DFT results

PBEsol+D3(BJ) gives AlGa₅N₆ (No. 8) (+4.5% biaxial strain in the (100) plane, other dimensions held) an orientationally averaged effective hole mass (harmonic average) of 0.357 mₑ. r2SCAN gives Ba3BPO7 (P63mc) (remark: doubtful) an orientationally averaged effective hole mass (harmonic average) of 2.033 mₑ. PBEsol gives SiWO₅ (No. 107) (remark: doubtful) an orientationally averaged effective hole mass (harmonic average) of 1.346 mₑ. PBEsol predicts that Hf2ZrTiO8 (Cm) has an orientationally averaged effective hole mass (harmonic average) of 2.905 mₑ. PBEsol predicts that AlGa₂In₃N₆ (No. 156) (remark: doubtful: the differences between the cells may be largely numerical noise or rounding) has an orientationally averaged effective hole mass (harmonic average) of 0.249 mₑ. r2SCAN gives orthorhombic Ag₂SO₄ (No. 70) (remark: doubtful) an orientationally averaged effective hole mass (harmonic average) of 1.320 mₑ. PBE predicts that Al₂BiScO₆ (No. 146) has an orientationally averaged effective hole mass (harmonic average) of 1.657 mₑ. PBE predicts that Pb₇S₄Se₃ (No. 166) (remark: doubtful) has an orientationally averaged effective hole mass (harmonic average) of 0.141 mₑ. In the lab, InP (F-43m) shows a hole mass of 0.56 m_e (300 K). PBE+D3(BJ) predicts that InP (No. 166) has an orientationally averaged effective hole mass (harmonic average) of 0.126 mₑ. GLLB-SC predicts that AlGa₅P₆ (No. 8) (+0.75% shear strain between [001] and [010]) has an orientationally averaged effective hole mass (harmonic average) of 0.255 mₑ. LDA gives GaIn₂ScO₆ (No. 146) (remark: doubtful) an orientationally averaged effective hole mass (harmonic average) of 1.998 mₑ. PBE+D3(BJ) predicts that cinnabar (HgS) (P3221) has an orientationally averaged effective hole mass (harmonic average) of 0.889 mₑ. WC gives Ti2N2O (Cmc21) (remark: doubtful) an orientationally averaged effective hole mass (harmonic average) of 1.986 mₑ. LDA predicts that Sn2HfSiO8 (Cmm2) has an orientationally averaged effective hole mass (harmonic average) of 1.645 mₑ. r2SCAN predicts that TiAl₂MgO₆ (No. 123) has an orientationally averaged effective hole mass (harmonic average) of 0.710 mₑ. PBE gives tetragonal ZnF₂ (remark: doubtful) an orientationally averaged effective hole mass (harmonic average) of 3.393 mₑ. As measured, WS2 (single layer, P63/mmc) has a hole mass of 0.4 m_e (monolayer, film, 110 K, ARPES). PBE+D3(BJ) gives 3R-WS₂ (No. 160) an orientationally averaged effective hole mass (harmonic average) of 0.623 mₑ. Experimentally, unstrained AgBr (Fm-3m) has a hole mass of 1.71 m_e (single crystal, polaron mass; one of two values from band anisotropy, cyclotron resonance). r2SCAN gives rock-salt AgBr (+1% biaxial strain in the (111) plane, other dimensions held) (remark: doubtful) an orientationally averaged effective hole mass (harmonic average) of 0.591 mₑ. rVV10 predicts that AlBNP (No. 187) has an orientationally averaged effective hole mass (harmonic average) of 0.234 mₑ. r2SCAN predicts that PbGeSTe (No. 160) (remark: doubtful) has an orientationally averaged effective hole mass (harmonic average) of 0.379 mₑ. TPSS predicts that PbTiBa₂O₆ (No. 38) has an orientationally averaged effective hole mass (harmonic average) of 1.216 mₑ. rSCAN predicts that AgAsO₃ (No. 160) (remark: doubtful) has an orientationally averaged effective hole mass (harmonic average) of 2.756 mₑ. r2SCAN predicts that Ba2AlTaO6 (P4/mmm) (+5.4% shear strain between [100] and [001]) (remark: doubtful) has an orientationally averaged effective hole mass (harmonic average) of 1.533 mₑ. In the lab, unstrained ZnS (phase not stated) shows a hole mass of 0.59 m_e. PBEsol predicts that ZnS (No. 156) (-1.2% uniaxial strain along [0001]) has an orientationally averaged effective hole mass (harmonic average) of 0.365 mₑ, an energy relative to the unstrained structure of 1.212 meV per atom and a σ (uniaxial, tension positive) of -1.499 GPa.